According to PBE+D3, LiGaO2 (Pna21) has a bulk elastic modulus of 92 GPa.

According to PBE, hcp Zn (P63/mmc, no. 194) has a bulk elastic modulus of 66 GPa. In the lab, it shows a bulk modulus of 69.4 GPa (hcp, polycrystal, 293 K).

According to r2SCAN, rutile MgF2 has a bulk elastic modulus of 108 GPa. Measurements on it find a bulk modulus of 99.6 GPa (rutile, isothermal, ultrasonic).

According to PBEsol, Reuss's bound at 300 K, on the crystal relaxed again in that, rock-salt LaS (Fm-3m, no. 225) has a bulk elastic modulus of 86 GPa. When it is measured, the bulk modulus is 89 GPa (powder, synchrotron X-ray diffraction in a diamond anvil cell).

At the r2SCAN level, Cs2AgBiBr6 double perovskite shows a bulk elastic modulus of 25 GPa. Measurements on it find a bulk modulus of 27.3 GPa.

According to HSE06, barite (BaSO4) has a bulk elastic modulus of 53 GPa. Experimentally, it has a bulk modulus of 52.4 GPa (barite, single crystal, 298 K, Reuss value from single-crystal elastic constants).

According to PBE, Reuss's bound, as under hydrostatic pressure, otavite (CdCO3) has a bulk elastic modulus of 84 GPa. Measurements on it find a bulk modulus of 97 GPa.

At the revTPSS level, antifluorite Mg2Ge (Fm-3m, no. 225) shows a bulk elastic modulus of 54 GPa. In experiments on it, the bulk modulus is 54.6 GPa (single crystal, from measured single-crystal elastic constants).

At the RPA level, NaVSi2O6 (C2/c, no. 15) (cell and ions relaxed in r2SCAN+U) shows a bulk elastic modulus of 120 GPa. Measurements on it find a bulk modulus of 114.7 GPa (single crystal, single-crystal XRD in diamond-anvil cell to 11 GPa).

At the vdW-DF3-opt2 level, MgCu2-type CeAl2 shows a bulk elastic modulus of 75 GPa. In experiments on it, the bulk modulus is 69 GPa.

At the AM05 level, α-GaN shows a bulk elastic modulus of 186 GPa. Experiment gives it a bulk modulus of 202.4 GPa (experimental value quoted from Tsuchiya et al.).

According to MS2, zincochromite (ZnCr2O4) has a bulk elastic modulus of 201 GPa. Experiment gives it a bulk modulus of 183.1 GPa (spinel).